Calculated properties

baddeleyite-type NbNO, under biaxial strain of +3% in the (001) plane by r²SCAN+rVV10 (remark: doubtful) → hole mass (harmonic mean over directions) 1.177 m_e
Au3TaS2Te2 (space group Cmm2), -0.8% biaxial strain in the (010) plane by LDA → hole mass (harmonic mean over directions) 0.275 m_e, energy relative to the unstrained cell 1.015 meV/atom, mean in-plane stress, positive in tension -0.734 GPa
HfZr3O8 (space group Pm), under biaxial strain of -1.2% in the (001) plane by PBE → hole mass (harmonic mean over directions) 2.000 m_e
Na2TaNbO6 (space group Fm-3m), under uniaxial strain of +2% in the [110] direction by GLLB-SC (remark: doubtful) → hole mass (harmonic mean over directions) 1.832 m_e
WTeO6 (space group P4mm) by revTPSS (remark: doubtful) → hole mass (harmonic mean over directions) 1.440 m_e
grattarolaite (Fe3PO7) (space group R3m), +2.4% biaxial strain in the (0001) plane, other dimensions held by LDA+U (remark: not the ground state) → hole mass (harmonic mean over directions) 2.229 m_e, largest spin moment on one atom 4.286 μB [experiment: unstrained Fe3PO7 (rhombohedral, non-centrosymmetric, R3m): ordered moment 4.3 μB (powder, for Fe)]
CdZn5O6 (space group Pmm2) by PBEsol → hole mass (harmonic mean over directions) 0.270 m_e
GeSi4C5 (space group P3m1) by PBEsol → hole mass (harmonic mean over directions) 0.549 m_e
MgZn7O8 (space group Pm), uniaxial strain ∥ [001]: -1.5%, transverse dimensions constant by WC → hole mass (harmonic mean over directions) 0.561 m_e
KLi3H8N4 (space group I-4) by vdW-DF-C09 (remark: doubtful) → hole mass (harmonic mean over directions) 5.138 m_e
3R-WS2 (space group R3m), uniaxial strain ∥ [0001]: +2%, transverse dimensions constant by LDA → hole mass (harmonic mean over directions) 0.693 m_e, energy relative to the unstrained cell 0.811 meV/atom, uniaxial stress, positive in tension 0.710 GPa [experiment: WS2 (single layer, P63/mmc): hole mass 0.4 m_e (monolayer, film, 110 K, ARPES)]
AgInCl4 (space group C2/m) by r2SCAN (remark: doubtful) → hole mass (harmonic mean over directions) 2.682 m_e
Na5Sb5P6H2 (space group Cm), +4.5% shear strain between [100] and [010] by PBE → hole mass (harmonic mean over directions) 0.726 m_e, energy relative to the unstrained cell 1.670 meV/atom, shear stress 0.500 GPa
α-quartz SiO2 (space group P3121) by PBE (remark: doubtful) → hole mass (harmonic mean over directions) 3.464 m_e
Ag2LiScCl6 (space group Fm-3m), under an applied pressure of 4.5 GPa by TASK → hole mass (harmonic mean over directions) 1.244 m_e
LaLuO3 (space group C2/m), +1% uniaxial strain along [100] by PBEsol (remark: doubtful) → hole mass (harmonic mean over directions) 2.071 m_e
WCr3O12 (space group Pm) by rev-vdW-DF2 → hole mass (harmonic mean over directions) 2.085 m_e
HfSiO4 (space group F-43m) by PBE (remark: doubtful) → hole mass (harmonic mean over directions) 1.960 m_e
Cd4MgSe2Te3 (space group Imm2) by PBEsol → hole mass (harmonic mean over directions) 0.203 m_e
Cs2BiVO4 (space group C2) by r2SCAN (remark: doubtful) → hole mass (harmonic mean over directions) 3.011 m_e
Ca5CdO6 (space group Cm), under uniaxial strain of +1.5% in the [100] direction by PBE → hole mass (harmonic mean over directions) 2.006 m_e
Ba2LaNbO6 (space group C2/m), under biaxial strain of +0.75% in the (010) plane by PBEsol (remark: doubtful) → hole mass (harmonic mean over directions) 3.123 m_e
YSc2In2N5 (space group Cm) by r²SCAN+rVV10 → hole mass (harmonic mean over directions) 0.557 m_e
Li2W2O7 (space group P-1) by optB88-vdW (remark: doubtful) → hole mass (harmonic mean over directions) 4.700 m_e